Simulation summary

PBE+U predicts that tetragonal K$_{2}$AgFeF$_{6}$ (potassium silver iron fluoride) (I4/mmm, #139) has a largest local spin magnetic moment μ$_{spin}$ of 4.390 μB.
GGA-PBEsol predicts that orthorhombic YCrO$_{3}$ (yttrium chromium oxide) (Pnma, #62) (+2% biaxial strain in the (100) plane, other dimensions held) (remark: not the ground state) has a largest local spin magnetic moment μ$_{spin}$ of 3.014 μB. Experiment gives unstrained YCrO3 (orthorhombic perovskite, Pnma) an ordered moment of 3 μB (for Cr, neutron diffraction).
PBE+U gives TlFeVF6 (Imma) a largest local spin magnetic moment μ$_{spin}$ of 3.780 μB.
GGA-PBE gives monoclinic MnPS$_{3}$ (C2/m, #12) (+1.6% biaxial strain in the (001) plane) a largest local spin magnetic moment μ$_{spin}$ of 4.111 μB. When unstrained MnPS3 (C2/m) is measured, the ordered moment is 4.43 μB (for Mn, by neutron diffraction).
PBE+U gives monoclinic Na$_{7}$Cr$_{5}$O$_{12}$ (sodium chromium oxide) (C2/m, #12) a largest local spin magnetic moment μ$_{spin}$ of 2.980 μB.
HSEsol predicts that cubic InFeO$_{3}$ (indium iron oxide) (Pm-3m, #221) has a largest local spin magnetic moment μ$_{spin}$ of 4.006 μB.
GGA-PBEsol gives R-phase BiFeO$_{3}$ a largest local spin magnetic moment μ$_{spin}$ of 3.633 μB. Experiment gives BiFeO3 (R3c) an ordered moment of 3.9 μB (for Fe, give or take 0.2, including the spin that spreads onto neighbouring oxygen, at 5 K, by inelastic neutron scattering, on a single crystal).
r²SCAN gives Cs2MnZnF6 (P4/mmm) a largest local spin magnetic moment μ$_{spin}$ of 4.610 μB.
PBE+U predicts that trigonal Cu$_{6}$MnV$_{2}$F$_{18}$ (copper manganese vanadium fluoride) (P-3m1, #164) has a largest local spin magnetic moment μ$_{spin}$ of 4.670 μB.
PBE+U gives orthorhombic GdIrSn intermetallic (Pnma, #62) a largest local spin magnetic moment μ$_{spin}$ of 6.910 μB.
GGA-PBEsol gives tetragonal Sr$_{2}$NiWO$_{6}$ a largest local spin magnetic moment μ$_{spin}$ of 1.573 μB. Measurements on it find an ordered moment of 1.9 μB (for Ni, give or take 0.2, at 1.5 K, by neutron diffraction, on a powder).
GGA-PBE gives LaCrO3 (lanthanum chromite) (Pnma) (magnetic moments reversed on every other (110) plane) a largest local spin magnetic moment μ$_{spin}$ of 2.230 μB and an E − E(FM start) of -96.74 meV per Cr atom. Experimentally, LaCrO3 (perovskite, Pnma) has an ordered moment of 2.8 μB (for Cr).